With PET-OMat-S (machine-learned potential), we obtain for Mn4FeNi5 (P4/mmm) a B0 of 150 GPa. Calculations on orthorhombic RbScOSe (Pmm2) with DFT-PBEsol (remark: doubtful) yield a directionally averaged hole effective mass (harmonic mean) of 0.469 m₀. With DFT-r2SCAN, we obtain for monoclinic Mg3Zn5S8 (Pm) (remark: doubtful: it includes the strain energy of another functional's geometry) a formation energy from the elements of -1.18 eV atom⁻¹. Calculations on trigonal GeSi5 (P3m1) with GFN1-xTB (tight binding) yield a Voigt–Reuss–Hill shear modulus of 44.38 GPa, an E_Hill of 113.0 GPa, an elastic stiffness coefficient c11 of 149.2 GPa, an elastic stiffness coefficient c12 of 53.86 GPa, an elastic stiffness coefficient c13 of 46.13 GPa and an elastic stiffness coefficient c33 of 156.5 GPa. Calculations on hexagonal B4N3P (P-6m2) with revPBE+D3(BJ) yield a directionally averaged hole effective mass (harmonic mean) of 0.074 m₀. With MACE-MPA-0 (machine-learned potential), we obtain for rhombohedral Hg7S2Se5 (R3m) an elastic stiffness coefficient c44 of 11.25 GPa, a Voigt-Reuss-Hill Poisson ratio ν_VRH of 0.354, an aggregate compressional wave velocity VP of 2.823 km s⁻¹, an aggregate shear-wave velocity VS of 1.342 km s⁻¹ and a Debye temperature from elastic wave velocities of 144.7 K. With PET-OMAD-S (machine-learned potential), we obtain for rhombohedral ZrHf2Nb2N5 (R3m) a wavenumber of the lowest-lying optical phonon at the Brillouin zone centre (negative if imaginary) of 93.13 cm-1. Calculations on AcN (P63mc) (+1.5% biaxial strain in the (0001) plane) with DFT-PBEsol yield a DOS within ~0.2 eV of EF of 0.064 states/eV per atom. Calculations on In5P3As2 (I-4m2) (+1% uniaxial strain along [100]) with DFT-PBE yield a volume of 27.8 Å³ per atom. With MACE-MPA-0 (machine-learned potential), we obtain for monoclinic WV3O8 (C2/m) a volume of 11.1 Å³ per atom. With DFT-PBEsol, we obtain for NiWO4 (P2/c) (-3.6% uniaxial strain along [001]) an electron effective mass of 1.04 m₀. Calculations on rhombohedral lanthanum ferrite with PW91 yield a highest spin magnetic moment among all atomic sites of 3.712 μB. In experiments on LaFeO3 (Pnma), the ordered moment is 4 μB (for Fe, 290 K, neutron powder diffraction). With SevenNet-l3i5 (machine-learned potential), we obtain for rhombohedral HfZr2Ti2N5 (R-3m) a formation energy from the elements of -1.72 eV atom⁻¹. With DFT-PBEsol, we obtain for orthorhombic MnFeNi2 (Pmmm) (-3.6% [001] uniaxial strain) a total magnetic moment per atom of 1.75 Bohr magnetons per atom. With MACE-MPA-0 (machine-learned potential), we obtain for tetragonal tantalum pentoxide (Ta2O5) (I4/mmm) an energy per atom referenced to the Cm structure of 52.91 meV per atom. With LAK, we obtain for B1 silver fluoride (ε_biax = +1.5% in the (001) plane) (remark: doubtful: the gap is so narrow that the bands may be crossed or inverted) a computed E_gap of 0.14 eV. Measurements on unstrained AgF (Fm-3m) find a band gap of 2.8 eV (4.8 K). Calculations on hexagonal CdZnO2 (P6_3mc) with DFT-PBE yield a volume of 14.6 Å³ per atom. With DFT-PBEsol, we obtain for Ti3Ta5C4 (P3m1) (-1.5% uniaxial strain along [0001], other dimensions held) a strain energy Es of 4.319 meV per atom and a uniaxial stress (tension positive) of -6.496 GPa. Calculations on NbGe2 (I4/mmm) with PET-MAD-S 1.6 (machine-learned potential) yield an elastic stiffness coefficient c44 of 157.4 GPa. With DFT-PBE, we obtain for NiCu5 (C2/m) a DOS within ~0.2 eV of EF of 0.413 states/eV per atom. With DFT-PBEsol, we obtain for orthorhombic GeSiO4 (Pmn2_1) a volume of 8.6 Å³ per atom. Calculations on orthorhombic La2Ag3Pd3Al4 (Amm2) (under biaxial strain of -2.4% in the (100) plane, other dimensions fixed) with PET-MAD-S 1.6 (machine-learned potential) yield a strain energy Es of 15.67 meV per atom and an average in-plane stress (tensile positive) of -5.781 GPa. With MACE-MPA-0 (machine-learned potential), we obtain for VTaN2 (P-3m1) (remark: without LO-TO splitting) a highest-frequency Γ mode without LO–TO splitting of 431 cm-1. Calculations on SnGeSTe (R3m) (+2.25% shear strain between [1-100] and [0001]) with optB88-vdW yield an electron effective mass of 0.20 m₀.